crystal & symmetry & system & functional & volume [Å³ per atom] & measured \\
\hline
Pd2Ge & No. 194 & - & PW91 & 15.4 & - \\
PtNiAl2 & No. 31 & -3% uniaxial strain parallel to [010] & PBE & 13.9 & - \\
Y2CuS4 & No. 139 & - & MACE-MPA-0 (machine-learned potential) & 20.4 & - \\
Ga4Al3As6P & No. 119 & - & PBE+D3 & 23.0 & - \\
WTi4C5 & No. 166 & -1.5% (0001) biaxial strain & PBEsol & 9.8 & - \\
zinc-blende AlP & - & - & PBE & 20.9 & - \\
Te & No. 221 & at 1.5 GPa & PBEsol & 30.6 & Te (P3121) at ambient pressure: volume 33.99 Å³/atom (diffraction) \\
ordered Ca0.5Sr0.5SnO3 & No. 225 & - & r²SCAN & 13.2 & - \\
Na3As & No. 194 & - & PW91 & 25.7 & volume 25.17 Å³/atom (diffraction) \\
CuAsTe2 & No. 115 & - & PBEsol & 27.7 & - \\
Ru2PtCuAl2 & No. 115 & - & MACE-MPA-0 (machine-learned potential) & 16.8 & - \\
In4NPAs2 & No. 111 & at 2 GPa & PBEsol & 23.2 & - \\